UIrSi [Pnma] was studied in DFT (PBEsol), where its unit-cell parameter a equals 6.606 angstrom, its lattice constant b equals 4.226 angstrom and its unit-cell parameter c equals 7.446 angstrom. clinopyroxene CoGeO3 was studied in hybrid DFT (HSE06), where its unit-cell parameter a equals 9.666 angstrom, its lattice constant b equals 9.074 angstrom and its unit-cell parameter c equals 5.185 angstrom. Experiment gives it a = 9.662, b = 8.993, c = 5.17 Å (monoclinic pyroxene, 300 K, powder XRD, on the paper's own axes). Ta substituting for Nb in Cs2RbNbOF5 [I4mm] (1 in 4) was studied in DFT (r2SCAN), where its unit-cell parameter a equals 6.677 angstrom, its unit-cell parameter c equals 9.363 angstrom, its ⟨d_NN⟩ at the dopant site equals 1.788 angstrom and its relative change in volume per atom equals 0.154 %. Within DFT (r2SCAN), Bi substituting for Zr in a sheet of ZrNbSe4 (1 in 6) is found to have a unit-cell parameter a of 3.678 angstrom, a lattice constant b of 6.491 angstrom, a geometric thickness (center to center of the outermost atoms) of 3.287 angstrom, a mean distance between the dopant and its 6 nearest neighbours of 2.848 angstrom and a change in the in-plane area per atom of 3.237 %. Within DFT (r2SCAN), CsLaMnCl6 [P312] is found to have a unit-cell parameter a of 7.001 angstrom and a unit-cell parameter c of 7.669 angstrom. A (010) slab of Ta5Sn (about 14 Å thick ({110} on the underlying cubic axes)) was studied in DFT (PBEsol), where its unit-cell parameter a equals 3.458 angstrom, its lattice constant b equals 4.588 angstrom, its mean nearest-neighbour distance equals 2.810 angstrom and its geometric thickness (center to center of the outermost atoms) equals 11.32 angstrom. Within DFT (r2SCAN), Ge substituting for C (site 3 of 3) in Sn3Si4C3 [P1] (1 in 9) is found to have a unit-cell parameter a of 3.447 angstrom, a lattice constant b of 5.118 angstrom, a unit-cell parameter c of 10.30 angstrom, a mean distance between the dopant and its 2 nearest neighbours of 2.355 angstrom and a relative change in volume per atom of 5.553 %. Within DFT (r2SCAN), Sb(Ge) in MnCo2Ge [Fm-3m] (1 in 8) is found to have a unit-cell parameter a of 5.722 angstrom, a mean distance between the dopant and its 8 nearest neighbours of 2.529 angstrom and a relative change in volume per atom of 1.955 %. Within r2SCAN+rVV10, Ti3InS6 [P-3m1] is found to have a unit-cell parameter a of 3.404 angstrom and a unit-cell parameter c of 19.60 angstrom. Within DFT (PBEsol), Sr3Zn11 [Immm] is found to have a unit-cell parameter a of 4.431 angstrom, a lattice constant b of 9.116 angstrom and a unit-cell parameter c of 13.28 angstrom. Within DFT (r2SCAN), CaLaAuSn [F-43m] is found to have a unit-cell parameter a of 7.638 angstrom. As(S) (site 1 of 6) in CdZn7S6Se2 [Cm] (1 in 12) was studied in DFT (r2SCAN), where its unit-cell parameter a equals 26.57 angstrom, its lattice constant b equals 3.907 angstrom, its unit-cell parameter c equals 6.737 angstrom, its mean distance between the dopant and its 4 nearest neighbours equals 2.444 angstrom and its relative change in volume per atom equals 0.718 %. Within DFT (r2SCAN), La(Yb) (site 1 of 3) in Yb7Au3 [P6_3mc] (1 in 28) is found to have a unit-cell parameter a of 10.17 angstrom, a unit-cell parameter c of 6.397 angstrom, a mean distance between the dopant and its 3 nearest neighbours of 3.029 angstrom and a relative change in volume per atom of 0.845 %. Mn3Al2B2 [Cmmm] was studied in DFT (PBEsol), where its unit-cell parameter a equals 2.855 angstrom, its lattice constant b equals 17.11 angstrom and its unit-cell parameter c equals 2.815 angstrom. Sn(Ge) in Ti4Co7Ge6 [Im-3m] (1 in 12) was studied in DFT (r2SCAN), where its unit-cell parameter a equals 7.632 angstrom, its mean distance between the dopant and its 5 nearest neighbours equals 2.508 angstrom and its relative change in volume per atom equals 1.641 %. Te substituting for Se in Mg3ZnSe4 [P-43m] (25% Te) was studied in hybrid DFT (HSE06), where its unit-cell parameter a equals 6.015 angstrom, its mean distance between the dopant and its 4 nearest neighbours equals 2.710 angstrom and its relative change in volume per atom equals 6.412 %. Within DFT (r2SCAN), Bi(Pb) in K2Pb2O3 [I2_13] (1 in 8) is found to have a unit-cell parameter a of 8.434 angstrom, a mean distance between the dopant and its 3 nearest neighbours of 2.129 angstrom and a relative change in volume per atom of -0.576 %. Within DFT (r2SCAN), Si(P) in K3CaHP2O8 [C2/m] (1 in 8) is found to have a unit-cell parameter a of 9.922 angstrom, a lattice constant b of 5.739 angstrom, a unit-cell parameter c of 7.420 angstrom, a mean distance between the dopant and its 4 nearest neighbours of 1.624 angstrom and a relative change in volume per atom of 1.029 %. Pt(Ni) in TiNiAl2 [P3m1] (1 in 9) was studied in DFT (r2SCAN), where its unit-cell parameter a equals 2.808 angstrom, its unit-cell parameter c equals 8.518 angstrom, its mean distance between the dopant and its 12 nearest neighbours equals 2.725 angstrom and its relative change in volume per atom equals 0.951 %. Within DFT (r2SCAN), FePt2Ni [P4/mmm] is found to have a unit-cell parameter a of 3.857 angstrom and a unit-cell parameter c of 3.638 angstrom. Measurements on it find a = 3.871, c = 3.635 Å (ferronickelplatinum). Te substituting for Se in stannite Cu2CdSnSe4 [I-42m] (1 in 16) was studied in DFT (r2SCAN), where its unit-cell parameter a equals 5.884 angstrom, its unit-cell parameter c equals 11.52 angstrom, its mean distance between the dopant and its 4 nearest neighbours equals 2.665 angstrom and its relative change in volume per atom equals 1.361 %. Within DFT (r2SCAN), CaRhP [P2_13] is found to have a unit-cell parameter a of 6.167 angstrom. Within hybrid DFT (HSE06), BaCF [C2/m] is found to have a unit-cell parameter a of 7.712 angstrom, a lattice constant b of 4.387 angstrom, a unit-cell parameter c of 7.665 angstrom, a ρ_calc of 4.325 g/cm³, a mean nearest-neighbour distance of 2.187 angstrom and a cell angle beta (conventional cell) of 94.55 degrees. Hf2MoRu [P4/mmm] was studied in DFT (r2SCAN), where its unit-cell parameter a equals 3.249 angstrom and its unit-cell parameter c equals 6.625 angstrom.